Hf$_{2}$C (space group Fd$\bar{3}$m) by r2SCAN -> ρ(300 K) 30 μΩ·cm
TbMgCo$_{4}$ (space group F$\bar{4}$3m) by PBEsol -> ρ(300 K) 20 μΩ·cm
GdAs (space group Fm-3m) by PBEsol -> ρ(300 K) 33 μΩ·cm
LaMgZn$_{2}$In (space group I$\bar{4}$m2) by r2SCAN -> ρ(300 K) 22 μΩ·cm
Ir$_{5}$Sn$_{7}$ (space group I4mm) by r2SCAN -> ρ(300 K) 64 μΩ·cm
Ca$_{3}$Ni$_{6}$PdB$_{2}$ (space group R$\bar{3}$m) by r2SCAN -> ρ(300 K) 19 μΩ·cm
Zr$_{6}$RuSb$_{2}$ (space group P$\bar{6}$2m) by PBEsol with spin–orbit coupling -> ρ(300 K) 100 μΩ·cm
NdAg2Si2 (space group I4/mmm) by r2SCAN -> ρ(300 K) 13 μΩ·cm
YRh$_{4}$Ge$_{2}$ (space group Pnma) by PBEsol -> ρ(300 K) 75 μΩ·cm
mitrofanovite Pt3Te4 (space group R-3m) by r2SCAN -> ρ(300 K) 19 μΩ·cm; vs observed: resistivity = 26 μΩ cm (trigonal layered mitrofanovite, single crystal, in the basal plane, 295 K, four-point probe)
Ti2InC (space group P63/mmc) by r2SCAN -> ρ(300 K) 12 μΩ·cm; vs observed: resistivity = 20 μΩ cm (300 K)
C15 TaV$_{2}$ by r2SCAN -> ρ(300 K) 100 μΩ·cm
epsilon-FeSi-type NiSi by r2SCAN -> ρ(300 K) 36 μΩ·cm; vs observed: NiSi (Pnma): resistivity = 20.2 μΩ cm (293 K)
TiPt$_{8}$ (space group I4/mmm) by PBEsol with spin–orbit coupling -> ρ(300 K) 17 μΩ·cm
Mn$_{3}$Sn$_{2}$ (space group Pnma) by PBEsol -> ρ(300 K) 130 μΩ·cm
C15 HfW$_{2}$ by r2SCAN -> ρ(300 K) 11 μΩ·cm
Ti$_{4}$CO (space group I4$_{1}$md) by r2SCAN -> ρ(300 K) 37 μΩ·cm
Zr$_{2}$Ga$_{3}$ (space group Fdd2) by r2SCAN -> ρ(300 K) 40 μΩ·cm
U3TiGe5 (space group P63/mcm) by PBEsol -> ρ(300 K) 88 μΩ·cm
BaNi2Ge (space group Pmmn) by r2SCAN -> ρ(300 K) 20 μΩ·cm
SrPdGeN (space group P4/nmm) by r2SCAN -> ρ(300 K) 35 μΩ·cm
TiTaC$_{2}$ (space group P4/mmm) by r2SCAN -> ρ(300 K) 15 μΩ·cm
Y2AgIn (space group Fm-3m) by r2SCAN -> ρ(300 K) 57 μΩ·cm
SrPtAs (space group P63/mmc) by PBEsol with spin–orbit coupling -> ρ(300 K) 47 μΩ·cm